## perovskite KCuF3 (space group I4/mcm)
AM05 results
remark: without LO-TO splitting
ω<sub>max</sub>(Γ): 464 1/cm

## Td-tungsten ditelluride
BLYP results
remark: it relaxed far from the starting structure; without LO-TO splitting
ω<sub>max</sub>(Γ): 220 1/cm

## olivine-type lithium nickel phosphate
PBEsol, harmonic, on the crystal relaxed again in that results
remark: without LO-TO splitting
ω<sub>max</sub>(Γ): 1085 1/cm

## 3C-silicon carbide
vdW-DF-cx results
remark: without LO-TO splitting
ω<sub>max</sub>(Γ): 783 1/cm
experimental value: highest zone-centre phonon = 797.5 cm⁻¹ (3C (zinc blende), 292 K, FTIR reflectance)

## SrBi2Nb2O9 (space group Cmc21)
optB88-vdW results
remark: without LO-TO splitting
ω<sub>max</sub>(Γ): 856 1/cm

## YVO4 (space group I41/amd)
r²SCAN+D3 results
remark: without LO-TO splitting
ω<sub>max</sub>(Γ): 921 1/cm
experimental value: highest zone-centre phonon = 890 cm⁻¹ (spontaneous Raman)

## calcite-type iron borate
vdW-DF3-opt2 results
remark: without LO-TO splitting
ω<sub>max</sub>(Γ): 1159 1/cm

## rocksalt magnesium oxide
vdW-DF-cx results
remark: without LO-TO splitting
ω<sub>max</sub>(Γ): 385 1/cm
experimental value: highest zone-centre phonon = 396.5 cm⁻¹ (rocksalt, single crystal, 295 K, infrared reflectance)

## ilmenite-type nickel titanate
LAK results
remark: without LO-TO splitting
ω<sub>max</sub>(Γ): 699 1/cm
experimental value: highest zone-centre phonon = 705 cm⁻¹ (powder, Raman spectroscopy)

## K3YF6 (space group P21/c)
RPBE results
remark: without LO-TO splitting
ω<sub>max</sub>(Γ): 425 1/cm

## diamond (carbon)
OFR2 results
remark: without LO-TO splitting
ω<sub>max</sub>(Γ): 1298 1/cm
experimental value: highest zone-centre phonon = 1332 cm⁻¹ (diamond, single crystal, Raman)

## zirconium trisulfide (space group P2<sub>1</sub>/m, #11)
PET-OMAD, harmonic, on a structure that the potential relaxed and DFT didn't results
remark: without LO-TO splitting
ω<sub>max</sub>(Γ): 518 1/cm
experimental value: highest zone-centre phonon = 530 cm⁻¹ (ZrSe3 type, Ag mode, S-S pair stretch, Raman)

## trigonal lithium hexafluorozirconate
BEEF-vdW results
remark: without LO-TO splitting
ω<sub>max</sub>(Γ): 548 1/cm

## cubic BaZrO3 (space group Pm-3m)
PBEsol, harmonic, on the crystal relaxed again in that results
remark: without LO-TO splitting
ω<sub>max</sub>(Γ): 502 1/cm
experimental value: highest zone-centre phonon = 516 cm⁻¹ (cubic perovskite, single crystal, infrared reflectivity with Kramers-Kronig analysis)

## sulvanite Cu<sub>3</sub>VS<sub>4</sub> (space group P-43m, #215)
r²SCAN0 results
remark: without LO-TO splitting
ω<sub>max</sub>(Γ): 472 1/cm

## indium antimonide-I
vdW-DF2 results
remark: without LO-TO splitting
ω<sub>max</sub>(Γ): 147 1/cm
experimental value: highest zone-centre phonon = 180 cm⁻¹ (zinc blende, Raman spectroscopy)